beta-Ga2O3 (space group C2/m) was studied in r2SCAN meta-GGA, where its mean atomic volume equals 10.6 Å3/atom. Experiment gives Ga2O3 (C2/m) a volume of 10.44 Å³/atom (273 K, diffraction).